When PdNi (R-3m) is calculated with DFT-PBEsol, the lattice constant a is 2.652 Å, the lattice constant c is 12.52 Å, the density is 10.79 g/cm³ and the mean distance to the nearest neighbour is 2.588 Å. We ran PBE0 on HfO8TiZr2 (C222) (C222 ordering, 50% unlike pairs) (remark: doubtful: it includes the strain energy of another functional's geometry) and found that its energy relative to the C222 order with 100% unlike pairs is 0.515 meV/atom. When beta-N4Sn3 is calculated with DFT-PBEsol, the lowest optical phonon at the zone centre (negative if imaginary) is 35.19 cm⁻¹. We ran DFT-PBE on GeN8PbSi4 (Pm) (remark: doubtful: it includes the strain energy of another functional's geometry) and found that its energy of formation is -0.4 eV/atom. We ran DFT-PBEsol on CdZnSe2 (R3m) (+3% biaxial strain in the (0001) plane) and found that its energy relative to the unstrained cell is 12.61 meV/atom and its mean in-plane stress, positive in tension is 2.727 GPa. We ran DFT-r2SCAN on O4ScTa (P-4m2) (remark: doubtful) and found that its mean electron mass is 0.72 m_e. When AlInO3 (Pm-3m) is calculated with LDA (VWN), the density of states within about 0.2 eV of the Fermi level is 0.277 states/eV per atom. We ran DFT-HSE06 on MoS2Se2W (Pm) ((001) plane strained biaxially by -1%) (remark: doubtful: it includes the strain energy of another functional's geometry) and found that its energy relative to the unstrained cell is 4.604 meV/atom. We ran DFT-PBE on BaCd2P2 (P-3m1) ((0001) plane strained biaxially by -2.4%) and found that its lowest optical phonon at the zone centre (negative if imaginary) is 67.50 cm⁻¹. When CaTiO3 (Pm-3m) (on the lattice of CaSnO3) is calculated with DFT-PBE, the mean distance to the nearest neighbour is 2.202 Å and the mean distance from the Ti site to its 6 nearest neighbours is 2.033 Å. When AlN4ScY2 (P2/m) is calculated with DFT-PBEsol, the mean distance from the Al site to its 6 nearest neighbours is 2.213 Å. When Hg2PbSSe2 (P-3m1) is calculated with r²SCAN+rVV10, the density of states within about 0.2 eV of the Fermi level is 0.140 states/eV per atom. When GeSi2O6 (C2) (+1% biaxial strain in the (001) plane, other dimensions held) is calculated with rigid-ion Morse (force field), the energy relative to the unstrained cell is 0.634 meV/atom and the mean in-plane stress, positive in tension is 0.729 GPa. We ran PBE+D3(BJ) on Al3P2As (P3m1) (+1% uniaxial strain along [0001]) and found that its volume is 21 Å³/atom. When ScV2N2Cl (P-6m2) is calculated with DFT-PBEsol, the volume is 12 Å³/atom. Experimentally, NiO (Fm-3m) has a volume of 9.08 Å³/atom (diffraction). We ran SevenNet-0 (machine-learned potential) on NiO (P42/mmc) and found that its volume is 12 Å³/atom.